C2H4N6O2 (C2/c): theory against experiment

Volume
- calculated, r2SCAN+rVV10: 9.47 Å³/atom
- measured: 9.95 Å³/atom (150 K, diffraction)